Simulation summary

r2SCAN meta-GGA run on Ba2La3Al2O9 in I4/mmm finished: volume = 14.1 Å³/atom
r2SCAN meta-GGA run on ThTaN3 in Pnma finished: volume = 13.1 Å³/atom
r²SCAN+rVV10 run on Gd3Ir2Te in Pmn21 finished: volume = 24.3 Å³/atom
r²SCAN+rVV10 run on SiSe2 (silicon(IV) selenide) in I4_1/a finished: volume = 27.7 Å³/atom; vs experiment: SiSe2 (Ibam): volume 28.25 Å³/atom (diffraction)
r2SCAN meta-GGA run on BaMoO2F4 in P1 finished: volume = 14.6 Å³/atom
r²SCANh run on TlGa25SbAs25 in P1 finished: volume = 23.0 Å³/atom
r²SCANh run on BiTe2O5I in Amm2 finished: volume = 20.4 Å³/atom
r²SCAN+U run on Bi14Mg3Ni5As2O48 in Cmmm finished: volume = 12.2 Å³/atom